LiNdGe2 (Pnma): calculated and measured properties

### Volume
| source | value | notes |
|---|---|---|
| DFT-r2SCAN | 20.66 Å³/atom | calculated |
| experiment | 20.35 Å³/atom | 200 K, diffraction |